First-principles data

Q: What does DFT (PBE) give for RbMg4LuSb4 (P2/m, #10)?
A: The mean atomic volume is 30.1 Å³/atom.

Task: estimate the PET-OMat-S (machine-learned potential) result for the (11-20) surface plane of NiAs-type CrTe (8.2 Å film).
Answer: specific surface energy 0.42 J m-2

Q: What does PW91 give for AgZn (R-3m)?
A: The density of states within about 0.4 eV of the Fermi energy is 0.274 states/eV per atom.

Task: estimate the HSE06+D3(BJ)-ATM result for In3GaSe2S2 (Pm, #6) (remark: doubtful: it includes the strain energy of another functional's geometry).
Answer: E_mix (ref. In3GaSe4 and In3GaS4, both Pm) 5.879 meV/atom

Q: What does PET-OMat-S (machine-learned potential) give for a neutral Cu vacancy (site 1 of 2) in Cu4InGa3O8 (P2/m) (32-atom cell, from the pure elements)?
A: The E_f is 0.88 eV.

Task: estimate the DFT (PBE) result for Bi substituting for Sn in Si2GeSn (R3m) (1 in 7) (remark: doubtful).
Answer: density of states within about 0.4 eV of the Fermi energy 0.182 states/eV per atom

Q: What does HSE06@PBE give for GaPO4 (I-4)?
A: The calculated band gap E_g is 6.75 eV.
In experiments on GaPO4 (P3121), the band gap is 7.1 eV.

Q: What does DFT (PBEsol) give for Zn2TeSe (P-4m2)?
A: The cell parameter a is 4.147 Å and the c is 5.830 Å.

Task: estimate the CHGNet 0.3.0 (machine-learned potential) result for La2NiSnO6 (P2_1/c, #14).
Answer: Voigt–Reuss–Hill shear modulus 42.64 GPa, modulus of elasticity (Hill average) 113.9 GPa, Poisson's ratio (Voigt–Reuss–Hill average) 0.335, longitudinal acoustic velocity (polycrystalline average) 5.001 km/s, transverse acoustic velocity v_T in polycrystalline form 2.489 km/s and θ_D from the mean sound velocity 351.0 K

Q: What does DFT (PBEsol) give for a Zn-for-In substitution (next to 3 As and 1 Sb) in In2AsSb (P3m1, #156) (5.56% Zn)?
A: The cell parameter a is 4.407 Å, the c is 7.349 Å, the mean dopant-site bond length (CN = 4) is 2.551 Å and the volume change per atom is -1.572 %.

Q: What does PET-OMat-S (machine-learned potential) give for a Mo-for-Ti substitution in ZrTi2N3 (P-3m1, #164) (1 in 8)?
A: The energy of substitution is 2.84 eV.

Task: estimate the r2SCAN meta-GGA result for a Cd-for-Sc substitution (6-fold site) in ScGaO3 (Cm, #8) (1 in 6).
Answer: cell parameter a 11.95 Å, cell length b 3.116 Å, c 6.462 Å, mean dopant-site bond length (CN = 6) 2.307 Å and volume change per atom 2.177 %

Q: What does DFT (PBEsol) give for the (11-20) surface of CoNiAsSb (P3m1) (5.6 Å film)?
A: The workfunction is 4.72 eV.

Q: What does rev-vdW-DF2 give for Sn2SSe (Pmc2_1, #26)?
A: The formation energy from the elements is -0.53 eV/atom.

Q: What does HSE06 hybrid DFT give for the (11-20) surface plane of SnGeSTe (R3m, #160) (6.2 Å film)?
A: The electron affinity is 4.00 eV.

Task: estimate the DFT-LDA result for W substituting for Hf in C15 HfV2 (Fd-3m) (12.5% W).
Answer: density of states within about 0.4 eV of the Fermi energy 1.606 states/eV per atom